With GGA-PBEsol, we obtain for a Mn-on-Hf substitution in c-Hf₃N₄ (doped with 4.17% manganese) (remark: doubtful: the moment doesn't fit the electron count, so bands are partly filled on this k-mesh) a calculated widest DOS gap near the Fermi level E_F of 0.632 eV and a calculated energy gap between occupied and unoccupied states of 0.000 eV. Experimentally, undoped Hf3N4 (I-43d) has a band gap of 1.8 eV (at an unstated temperature, by x-ray absorption and emission).
Calculations on InGa₇P₂As₆ (space group Cmm2) with HLE17 yield a calculated widest DOS gap near the Fermi level E_F of 0.713 eV and a calculated energy gap between occupied and unoccupied states of 0.713 eV.
With HSE, we obtain for an In-on-Ga substitution in GaSi₃C₃N (space group Pm) (sublattice concentration 1/4) a calculated widest DOS gap near the Fermi level E_F of 3.553 eV and a calculated energy gap between occupied and unoccupied states of 3.553 eV.
Calculations on a neutral Cd-site vacancy (next to 1 S and 3 Te) in MgCd₃STe₃ (space group R3m) (simulation box of 32 atoms) with r²SCAN yield a calculated widest DOS gap near the Fermi level E_F of 0.995 eV and a calculated energy gap between occupied and unoccupied states of 0.000 eV.
With HSE, we obtain for the neutral Ga self-interstitial in GaAl₃As₂Sb₂ (space group P4̄m2) (simulation box of 32 atoms) a calculated widest DOS gap near the Fermi level E_F of 1.125 eV and a calculated energy gap between occupied and unoccupied states of 0.000 eV.
Calculations on Mg₂Cd₃Se₂Te₃ (space group Cm) with r²SCAN yield a calculated widest DOS gap near the Fermi level E_F of 1.597 eV and a calculated energy gap between occupied and unoccupied states of 1.597 eV.
Calculations on B substituting for C (next to 4 Si) in TiSi4C5 (space group Imm2) (1 in 25) with HSE yield a calculated widest DOS gap near the Fermi level E_F of 1.243 eV and a calculated energy gap between occupied and unoccupied states of 0.000 eV.
With r2SCAN+D3(BJ)-ATM, we obtain for Ge substituting for Al (site 2 of 2) in In2AlP3 (space group Pm) (1 in 4) a calculated widest DOS gap near the Fermi level E_F of 0.695 eV and a calculated energy gap between occupied and unoccupied states of 0.000 eV.
Calculations on a P-on-S substitution (site 2 of 2) in CdHgS₂ (space group Pna2₁) (sublattice concentration 1/16) with r²SCAN yield a calculated widest DOS gap near the Fermi level E_F of 0.640 eV and a calculated energy gap between occupied and unoccupied states of 0.000 eV.
With HSE, we obtain for a neutral Se-site vacancy (site 4 of 7) in Mg₃Zn₄Se₇ (space group R3m) (simulation box of 42 atoms) a calculated widest DOS gap near the Fermi level E_F of 2.286 eV and a calculated energy gap between occupied and unoccupied states of 2.286 eV.
Calculations on a Sn-on-Ga substitution in GaNbO₄ (space group C2/m) (sublattice concentration 1/6) with r2SCAN0 yield a calculated widest DOS gap near the Fermi level E_F of 3.879 eV, a calculated energy gap between occupied and unoccupied states of 2.525 eV, a net spin magnetisation per cell of 1 μB and a maximum site-projected spin moment of 0.450 μB.
Calculations on Sr₂OTe (space group Cmcm) with HISS yield a calculated widest DOS gap near the Fermi level E_F of 2.641 eV and a calculated energy gap between occupied and unoccupied states of 2.641 eV.
Calculations on N substituting for O (site 1 of 3) in BaPbHf2O6 (space group Imm2) (1 in 18) with HSE yield a calculated widest DOS gap near the Fermi level E_F of 2.252 eV, a net spin magnetisation per cell of 1 μB and a maximum site-projected spin moment of 0.537 μB.
With HSE, we obtain for a neutral O-site vacancy (site 4 of 7) in MgCd₂Zn₄O₇ (space group Cm) (simulation box of 42 atoms) a calculated widest DOS gap near the Fermi level E_F of 1.552 eV and a calculated energy gap between occupied and unoccupied states of 1.552 eV.
Calculations on Te substituting for As (site 1 of 4) in GaAl4NAs4 (space group Cm) (1 in 20) with r²SCAN yield a calculated widest DOS gap near the Fermi level E_F of 0.929 eV and a calculated energy gap between occupied and unoccupied states of 0.000 eV.
With r2SCAN0, we obtain for a neutral Ar interstitial in SrPtPoO₆ (space group P312) (simulation box of 27 atoms) a calculated widest DOS gap near the Fermi level E_F of 3.076 eV and a calculated energy gap between occupied and unoccupied states of 3.076 eV.
Calculations on a neutral In-on-Ga antisite in InGaBP3 (space group Imm2) (30-atom cell) with TPSSh yield a calculated widest DOS gap near the Fermi level E_F of 0.994 eV and a calculated energy gap between occupied and unoccupied states of 0.994 eV.
Calculations on BaCaSn₂O₆ (space group Pmn2₁) with HSE yield a calculated widest DOS gap near the Fermi level E_F of 3.412 eV and a calculated energy gap between occupied and unoccupied states of 3.412 eV.
Calculations on a Sb-on-Se substitution (4-fold site) in Ag₂SiSe₃ (space group P2₁/c) (sublattice concentration 1/12) with PBE0 yield a calculated widest DOS gap near the Fermi level E_F of 1.629 eV, a calculated energy gap between occupied and unoccupied states of 1.629 eV, a net spin magnetisation per cell of 1 μB and a maximum site-projected spin moment of 0.460 μB.
With HSE06+D3(BJ), we obtain for a Mg-on-Ga substitution (next to 1 In and 3 Se) in InGaSe₂ (space group P6̄m2) (sublattice concentration 1/12) a calculated widest DOS gap near the Fermi level E_F of 0.753 eV, a calculated energy gap between occupied and unoccupied states of 0.130 eV, a net spin magnetisation per cell of 1 μB and a maximum site-projected spin moment of 0.137 μB.
Calculations on the neutral Si self-interstitial in SiP (space group P3̄m1) (simulation box of 36 atoms) with optB88-vdW yield a calculated widest DOS gap near the Fermi level E_F of 0.354 eV and a calculated energy gap between occupied and unoccupied states of 0.000 eV. Experiment gives undoped SiP (Cmc21) a band gap of 1.71 eV.
Calculations on Ba₂ZrTiN₄ (space group P4mm) with PBEsol+U yield a calculated widest DOS gap near the Fermi level E_F of 1.143 eV and a calculated energy gap between occupied and unoccupied states of 1.143 eV.
With HSE, we obtain for Ga substituting for Tl in K2TlInO4 (space group P2/m) (1 in 6) a calculated widest DOS gap near the Fermi level E_F of 2.719 eV and a calculated energy gap between occupied and unoccupied states of 2.719 eV.
Calculations on a neutral B-site vacancy (site 2 of 2) in Ga₂BP₃ (space group P3m1) (simulation box of 48 atoms) with HSE (remark: doubtful) yield a calculated widest DOS gap near the Fermi level E_F of 0.279 eV and a net spin magnetisation per cell of 1 μB.